Simulation summary

tetragonal silver copper chloride AgCu2Cl4 [P-42m, #111], at a pressure of 1 GPa
functional: r2SCAN
cell volume per atom: 22.5 A^3/atom

trigonal bismuth(III) selenide [P31c, #159], (10-10) in-plane biaxial strain of +1%
functional: PBEsol
remark: doubtful: the gap is so narrow that the bands may be inverted
average electron effective mass: 0.24 mₑ
measured: unstrained Bi2Se3 (trigonal, R-3m): electron mass 0.15 m_e (density-of-states)

C6H18AlCl3N2 [Pnma], -1% uniaxial strain along [100]
functional: HSE06+D3
computed Eg (direct): 7.436 eV
strain energy per atom: -0.185 meV/atom
uniaxial stress (tension positive): -0.047 GPa

rhombohedral magnesium lanthanum tantalum oxide Mg2LaTaO6 [R-3, #148], uniaxial [11-20] strain of +3%, laterally clamped
functional: N12
strain energy per atom: 8.962 meV/atom
uniaxial stress (tension positive): 7.919 GPa

YAu2Al [Fm-3m]
functional: LDA (VWN)+SOC
electronic density of states near the Fermi level (within about 0.2 eV): 0.422 states/eV per atom

AgCu [P4/mmm], -2% uniaxial strain along [100]
functional: AM05
computed energy band gap: 0.00 eV

Cu5Au5Sn2 [P2], at 5 GPa
functional: HSE06
electronic density of states near the Fermi level (within about 0.4 eV): 0.227 states/eV per atom

tetragonal calcium platinum zinc silicide CaPt2ZnSi [P4/nmm, #129]
functional: PET-OMat-S (machine-learned potential)
elastic modulus C11: 134.4 GPa
elastic modulus C12: 68.20 GPa
elastic modulus C13: 109.7 GPa
elastic modulus C33: 155.6 GPa
elastic modulus C44: 37.45 GPa

hexagonal InB5N4P2 [P-6m2, #187]
functional: HSE06
remark: doubtful: it includes the strain energy of another functional's geometry
formation enthalpy: 0.66 eV per atom

tetragonal Mn2NiIn3 intermetallic [P4/mmm, #123]
functional: MACE-MPA-0 (machine-learned potential)
lowest optical phonon frequency at Γ (imaginary shown as negative): 65.25 cm-1

hexagonal Pt5Cu intermetallic [P-62m, #189]
functional: r2SCAN
cell volume per atom: 14.9 A^3/atom

L12 FePt3
functional: SevenNet-0 (machine-learned potential)
remark: not the ground state
cell volume per atom: 14.6 A^3/atom
measured: volume 14.42 Å³/atom (diffraction)

orthorhombic barium nickel oxide BaNiO2 [Cmcm, #63], (100)-plane biaxial strain: +2.4%, cell clamped out of plane
functional: AK13
remark: doubtful
average electron effective mass: 2.30 mₑ

rhombohedral Al2B5N4P3 [R3m, #160], in the Al2B5N4As3 lattice
functional: SOGGA
electronic density of states near the Fermi level (within about 0.4 eV): 0.126 states/eV per atom

tetragonal Hf5Mn4Ru intermetallic [P4/mmm, #123]
functional: PBEsol
density ρ: 13.05 g/cm3
nearest-neighbor distance averaged over all atoms: 2.707 Å
unit-cell parameter a: 3.135 Å
unit cell dimension c: 15.70 Å
mean first-shell distance at the Hf site: 2.817 Å

tetragonal ordered Sr0.5Ca0.5S2 [P4/nbm, #125]
functional: BLYP+D3
remark: doubtful: it includes the strain energy of another functional's geometry
formation enthalpy: -1.73 eV per atom